Computed values

With DFT (LDA), we obtain for cubic dititanium carbide (Fd-3m, No. 227) an enthalpy of formation of -0.73 eV per atom.
Calculations on tetradymite-type Sb2SeTe2 with PBE+D3(BJ) yield a cell length a of 4.188 angstrom, a cell length c of 29.31 angstrom, a ρ of 6.465 g/cm3, a mean NN distance of 2.987 angstrom, a minimum first-shell distance around Te of 2.985 angstrom and a longest center-to-vertex distance in the Te coordination polyhedron of 2.985 angstrom. In experiments on Sb2SeTe2 (R-3m), a = 4.188, c = 29.937 Å (302 K, diffraction).
Calculations on monoclinic Ga7AlSb3As5 (Cm, No. 8) with PBE+D3(BJ) (remark: doubtful: it includes the strain energy of another functional's geometry) yield an enthalpy of formation of -0.22 eV per atom.
Calculations on tetragonal YSbO4 (I4_1/amd, No. 141) with SCAN (remark: doubtful: it includes the strain energy of another functional's geometry) yield an enthalpy of formation of -2.50 eV per atom.
Calculations on orthorhombic titanium orthosilicate (Cmmm, No. 65) (under uniaxial strain of -1.5% in the [100] direction) with DFT-PBE yield a longest center-to-vertex distance in the Ti coordination polyhedron of 2.013 angstrom and a ⟨ε_⊥⟩ of 0.265 %.
Calculations on trigonal beryllium dichloride (P-3m1, No. 164) with PBE+D3(BJ) yield a calculated lowest direct bandgap of 6.257 eV.
With MACE-MPA-0 (machine-learned potential), we obtain for Sn5S2SeTe2 (I4mm) a V/N of 29.4 Å³ per atom.
With MEAM (force field), we obtain for orthorhombic MnFe2Co (Cmmm, No. 65) a V/N of 11.7 Å³ per atom.
With DFT-PBEsol, we obtain for Zr2AlBiTe2 (P-4m2) a ρ of 8.054 g/cm3, a mean NN distance of 2.942 angstrom, a cell length a of 3.992 angstrom, a cell length c of 8.716 angstrom and an average Al-site bond length (8 nearest neighbors) of 2.933 angstrom.
Calculations on tetragonal Ru2PtNi (P4mm, No. 99) with DFT-r2SCAN yield a calculated band gap of 0.00 eV.
With DFT-PBE, we obtain for tetragonal Y2ScInN4 (I-4m2, No. 119) (+1.5% equibiaxial strain in (001)) a cell length a of 4.865 angstrom, a cell length c of 9.366 angstrom, a ρ of 5.898 g/cm3, a mean NN distance of 2.317 angstrom, a minimum first-shell distance around N of 2.247 angstrom and a longest center-to-vertex distance in the N coordination polyhedron of 2.436 angstrom.
Calculations on cubic elemental antimony (Pm-3m, No. 221) with DFT-PBEsol yield a V/N of 28.9 Å³ per atom. Experiment gives Sb (Pm-3m) a volume of 31.55 Å³/atom (diffraction).
With DFT (LDA), we obtain for Sr2SbNbO6 (P4/mmm) a density of states N(E) averaged over approximately E_F ± 0.2 eV of 0.189 states/eV per atom.
With DFT-PBEsol, we obtain for trigonal B2AlP2As (P3m1, No. 156) (under uniaxial strain of -1.2% in the [0001] direction) a V/N of 14.9 Å³ per atom.
Calculations on orthorhombic Cr3Fe3Sn2 (Amm2, No. 38) with DFT-PBE yield a total magnetic moment per atom of 0.86 Bohr magnetons per atom.
With MACE-MPA-0 (machine-learned potential), we obtain for cubic K3LiO2 (Pn-3m, No. 224) an enthalpy of formation of -1.07 eV per atom.
With PBE+D3(BJ), we obtain for trigonal Nb2SeTe3 (P3m1, No. 156) a lowest ω_opt(Γ) (< 0 if imaginary) of 22.32 cm-1.
With DFT-PBEsol, we obtain for cubic PtAgCuAl (F-43m, No. 216) a calculated band gap of 0.00 eV.
With rev-vdW-DF2, we obtain for trigonal WMoSeTe3 (P3m1, No. 156) (-1.2% equibiaxial strain in (0001)) a V/N of 23.8 Å³ per atom.
Calculations on rock-salt nickelous oxide (+1.6% equibiaxial strain in (110)) with DFT-r2SCAN (remark: not the ground state) yield a total magnetic moment per atom of 1.00 Bohr magnetons per atom.
With DFT-r2SCAN, we obtain for cubic gallium bismide (Pm-3m, No. 221) a density of states N(E) averaged over approximately E_F ± 0.2 eV of 0.530 states/eV per atom.
Calculations on PbBi2HfO6 (R32) (at 6 GPa) with WC yield a m_h* (harmonic average over directions) of 0.693 m_0.
With DFT-PBE, we obtain for hexagonal-diamond Ge (P63/mmc) (-1.5% uniaxial strain along [11-20]) an elastic strain energy of 2.066 meV atom⁻¹ and a longitudinal stress in uniaxial tension (+) or compression (−) of -1.868 GPa.
Calculations on rock-salt BaO (Fm-3m) with PBE+SOC yield a bulk elastic modulus of 71 GPa. In the lab, BaO (Fm-3m) shows a bulk modulus of 69 GPa (NaCl type, mean cation polyhedral modulus, equals crystal's by symmetry).
With DFT-PBEsol, we obtain for rhombohedral Li2TaNbO6 (R3, No. 146) (+2.25% equibiaxial strain in (11-20)) a V/N of 10.8 Å³ per atom.
With SevenNet-0 (machine-learned potential), we obtain for tetragonal NaKCl2 (P4/mmm, No. 123) a V/N of 28.3 Å³ per atom.
Calculations on tetragonal K2NaScF6 (P4/mmm, No. 123) (+0.8% equibiaxial strain in (110)) with DFT-PBE yield a calculated band gap of 4.91 eV.
With DFT-PBEsol, we obtain for tetragonal Ag2InSb (P4/mmm, No. 123) a density of states N(E) averaged over approximately E_F ± 0.2 eV of 0.365 states/eV per atom and a ⟨v_F⟩ of 9.467 10⁵ m/s.
With PET-OMat-S (machine-learned potential), we obtain for WPt (P4/mmm) (-4.5% uniaxial strain along [110], other dimensions held) an elastic strain energy of 40.56 meV atom⁻¹ and a longitudinal stress in uniaxial tension (+) or compression (−) of -19.50 GPa.
Calculations on hexagonal WSSe (P-6m2, No. 187) with DFT-PBE yield a calculated lowest direct bandgap of 0.966 eV. In experiments on WSSe (alloy, P63/mmc), the optical gap is 1.77 eV (1 layer, micro-photoluminescence peak).
With DFT-r2SCAN, we obtain for monoclinic SnGeO4 (P2/c, No. 13) (-2.4% equibiaxial strain in (100)) an elastic strain energy of 13.68 meV atom⁻¹ and an avg. in-plane stress (+ = tension) of -8.948 GPa.
Calculations on tetragonal InAuO (P4/mmm, No. 123) with SevenNet-0 (machine-learned potential) (remark: doubtful: it relaxed to a cell whose proportions differ from the given one's by over 8%) yield a lowest ω_opt(Γ) (< 0 if imaginary) of -60.94 cm-1.